DFT results

* ordered Ba0.5Ca0.5TiO3 (P4/mmm, no. 123), +1% [110] uniaxial strain: GW (G0W0 from PBE) calculated E_gap 3.17 eV
* HfSnS4 (Cmmm, no. 65), (001) plane strained biaxially by -0.8%: r²SCAN density of electronic states g(E) within roughly 0.2 eV on either side of the Fermi level 0.038 states/eV per atom, energy difference ΔE with respect to the unstrained lattice 1.271 meV per atom, mean in-plane stress (negative in compression) -1.051 GPa
* ErNi4As12 (Im-3): GGA-PBE ΔEf -0.26 eV atom⁻¹
* ScInO3 (Cm): GGA-PBEsol minimum optical phonon frequency ω_min at the Γ point (imaginary modes negative) 65.45 cm-1, mean high-frequency relative permittivity 4.762, direction-averaged n(0) 2.182
* TaSe2 (tantalum diselenide), nanosheet: GGA-PBE average nearest-neighbor distance 2.613 Å, vertical distance between the top and bottom atoms 3.355 Å, a 3.471 Å, mean bond length between the Ta site and its 6 nearest neighbours 2.613 Å
* lonsdaleite (C) (P63/mmc): rSCAN mean atomic volume 5.6 Å³/atom; vs experiment: volume = 5.56 Å³/atom (diffraction)
* orthorhombic MgGeN2 (Pna21), +1.5% uniaxial strain along [001], other dimensions held: mBJ calculated E_gap 4.24 eV; vs experiment: MgGeN2 (Pna21): band gap = 4.28 eV (film, optical transmittance)
* TiNbO4 (Cmmm, no. 65), under +1.5% shear between [001] and [010]: LDA density of electronic states g(E) within roughly 0.2 eV on either side of the Fermi level 0.562 states/eV per atom
* SnSiO4 (Pmn21), -1% biaxial strain in the (001) plane: vdW-DF-C09 calculated E_gap 1.70 eV
* TiTaNbN3 (C2/m): r²SCAN crystal density 9.744 g/cm³, average nearest-neighbor distance 2.145 Å, a 5.325 Å, lattice constant b 9.301 Å, cell length c 5.318 Å, β (conventional cell) 109.7 deg
* LiNbWO6 (R3): GGA-PBE (remark: without LO-TO splitting) highest-frequency Γ mode without LO–TO splitting 941 cm-1
* ordered Ge0.2Si0.8C (P3m1, no. 156): PBE0@PBE calculated E_gap 3.11 eV
* Zn7S4Se3 (R3m, no. 160): PET-OMat-S (machine-learned potential) B0 62 GPa
* cubic perovskite cesium calcium chloride (Pm-3m, no. 221), (110) plane strained biaxially by +1.5%: HSEsol calculated smallest direct gap 6.593 eV
* Fe3GeS4O (P-6m2), +2.4% biaxial strain in the (0001) plane: GGA-PBE mean atomic volume 17.7 Å³/atom
* HfZr2N3 (I4/mmm, no. 139): PET-MAD-S 1.6 (machine-learned potential) elastic stiffness c44 100.8 GPa, VRH Poisson's ratio 0.241, longitudinal acoustic velocity (polycrystalline average) 6.493 km s⁻¹, polycrystalline transverse sound velocity 3.794 km s⁻¹, elastic-constant Debye temperature TD 547.3 K